Simulation summary

Calculations on copper monoxide (P4₂/mmc) ((001) in-plane biaxial strain of +0.5%) with DFT-LDA (remark: without LO-TO splitting) yield a highest optical phonon frequency at Γ of 566 cm^-1. Experimentally, unstrained CuO (monoclinic (tenorite), C2/c) has a highest zone-centre phonon of 625 cm⁻¹ (powder, 300 K, Raman spectroscopy).
Calculations on disilicon hexabromide (C2/m) with rev-vdW-DF2 (remark: without LO-TO splitting) yield a highest optical phonon frequency at Γ of 533 cm^-1.